Calculated properties

- cubic lithium bismuthide, +1.2% biaxial strain in the (001) plane: DFT-PBE (remark: without LO-TO splitting) maximum zone-center phonon frequency (no LO-TO splitting) 322 cm⁻¹
- orthorhombic Bi2Ru (Pnnm, No. 58): rev-vdW-DF2 (remark: without LO-TO splitting) maximum zone-center phonon frequency (no LO-TO splitting) 196 cm⁻¹
- AlCuI4, 2D sheet, -0.5% biaxial strain in its plane: MACE-MPA-0 (machine-learned potential) (remark: without LO-TO splitting) maximum zone-center phonon frequency (no LO-TO splitting) 285 cm⁻¹
- indium monotelluride, 2D sheet: r2SCAN+D4+SOC (remark: without LO-TO splitting) maximum zone-center phonon frequency (no LO-TO splitting) 206 cm⁻¹
- tetragonal platinum dialuminide (I4/mmm, No. 139): DFT-PBE (remark: without LO-TO splitting) maximum zone-center phonon frequency (no LO-TO splitting) 424 cm⁻¹
- tetragonal AlCu3 (P4/mmm, No. 123), -4.5% uniaxial strain along [001]: DFT-PBE (remark: without LO-TO splitting) maximum zone-center phonon frequency (no LO-TO splitting) 288 cm⁻¹
- tetragonal IrO6Sr2Ti (I4/m, No. 87): DFT-PBEsol (remark: without LO-TO splitting) maximum zone-center phonon frequency (no LO-TO splitting) 812 cm⁻¹
- trigonal IMgPZn (P3m1, No. 156), at 2 GPa: DFT-PBEsol (remark: without LO-TO splitting) maximum zone-center phonon frequency (no LO-TO splitting) 417 cm⁻¹
- CaF2-type cobalt disilicide, -0.8% biaxial strain in the (001) plane: DFT-r2SCAN (remark: without LO-TO splitting) maximum zone-center phonon frequency (no LO-TO splitting) 352 cm⁻¹
- cubic perovskite calcium zirconium oxide: rigid-ion Morse (force field) (remark: without LO-TO splitting) maximum zone-center phonon frequency (no LO-TO splitting) 926 cm⁻¹
- tetragonal Cu2HfSc (P4/mmm, No. 123): DFT-r2SCAN (remark: without LO-TO splitting) maximum zone-center phonon frequency (no LO-TO splitting) 220 cm⁻¹
- AlNbO4 (Pbcn), +2.4% biaxial strain in the (001) plane, other dimensions held: DFT-PBEsol (remark: without LO-TO splitting) maximum zone-center phonon frequency (no LO-TO splitting) 789 cm⁻¹
- cubic titania (Fd-3m, No. 227), +3% biaxial strain in the (001) plane: DFT-PBEsol (remark: without LO-TO splitting) maximum zone-center phonon frequency (no LO-TO splitting) 973 cm⁻¹ [lab value: unstrained TiO2 (rutile, P42/mnm): highest zone-centre phonon 826 cm⁻¹ (Raman-active B2g mode)]
- hexagonal BCOs (P-6m2, No. 187): PET-OMat-S (machine-learned potential) (remark: without LO-TO splitting) maximum zone-center phonon frequency (no LO-TO splitting) 1175 cm⁻¹
- hexagonal ordered In0.5Ga0.5S (P-6m2, No. 187), at 2 GPa: PBE+D3(BJ) (remark: without LO-TO splitting) maximum zone-center phonon frequency (no LO-TO splitting) 342 cm⁻¹
- rock salt barium sulphide: PW91 (remark: without LO-TO splitting) maximum zone-center phonon frequency (no LO-TO splitting) 139 cm⁻¹ [lab value: highest zone-centre phonon 150 cm⁻¹ (infrared reflection TO mode)]